rev-vdW-DF2 run on graphite (C) (space group P63/mmc), +1% biaxial strain in the (0001) plane finished: average volume per atom = 8.9 Å³ per atom [measured: unstrained C (P63/mmc): volume = 8.82 Å³/atom (diffraction)]
PBEsol run on orthorhombic Rb₂SnAs₂ (space group Ibam, #72) finished: formation energy from the elements = -0.40 eV per atom
r²SCAN run on monoclinic ordered GaP₀.₅As₀.₅ (space group Cm, #8), ε_biax = -1% in the (100) plane finished: hole effective mass (harmonic mean over directions) = 0.202 m0, E_strain = 2.603 meV per atom, avg. in-plane stress (+ = tension) = -1.839 GPa
r2SCAN+SOC run on hcp Hf (space group P6₃/mmc, #194) finished: calculated VBM–CBM gap = 0.00 eV [measured: band gap = 0 eV (a metal, no gap)]
PET-OMAD-S (machine-learned potential) run on TiTaNbN3 (space group P3m1), at 5 GPa finished: average volume per atom = 9.9 Å³ per atom
PBE run on trigonal ordered Si₀.₅Ge₀.₅ (space group P3m1, #156), [11̄00] axis strained by -1.5%, remaining dimensions unchanged finished: calculated min. direct gap = 0.604 eV
PET-OMat-S (machine-learned potential) run on tetragonal RuPtGa₂ (space group P4/mmm, #123) (remark: without LO-TO splitting) finished: maximum zone-center phonon frequency (no LO-TO splitting) = 234 1/cm
r2SCAN+rVV10 run on orthorhombic NbW₂Mo₃ (space group Cmm2, #35), under biaxial strain of +3% in the (010) plane, other dimensions fixed finished: D(E) averaged from about 0.2 eV below to about 0.2 eV above E_F = 0.485 states/eV per atom
MACE-MPA-0 (machine-learned potential) run on Cs4PF (space group Pmn21) (remark: doubtful: it relaxed to a cell whose proportions differ from the given one's by over 8%) finished: average volume per atom = 49.7 Å³ per atom
PBEsol run on BaPb2Sn3O9 (space group P4/mmm), +3% uniaxial strain along [110] finished: average volume per atom = 13.9 Å³ per atom
LDA run on trigonal ScGe₂SbTe₅ (space group P3m1, #156), under biaxial strain of +3% in the (0001) plane, other dimensions fixed finished: E_strain = 17.67 meV per atom, avg. in-plane stress (+ = tension) = 3.141 GPa
r²SCAN run on sperrylite (PtAs₂) finished: polycrystalline Poisson's ratio ν (Hill average) = 0.237, polycrystalline longitudinal sound velocity = 5.187 km s⁻¹, transverse sound velocity v_t of the polycrystalline aggregate = 3.046 km s⁻¹, Debye temperature from elastic wave velocities = 383.0 K [measured: Debye temperature = 325 K (approximate)]
PBE run on orthorhombic In₂B₂AsSb₃ (space group Imm2, #44), 0.5 GPa finished: average volume per atom = 23.6 Å³ per atom
PBE run on trigonal Ge₁₁Si (space group P3m1, #156) finished: formation energy from the elements = 0.02 eV per atom
LDA run on tetragonal VIr₃ (space group I4/mmm, #139) finished: D(E) averaged from about 0.2 eV below to about 0.2 eV above E_F = 0.751 states/eV per atom, average v_F = 4.181 10⁵ m/s
TPSS run on CdZn2S3 (space group P3m1), -1.2% uniaxial strain along [1-100] finished: average volume per atom = 21.6 Å³ per atom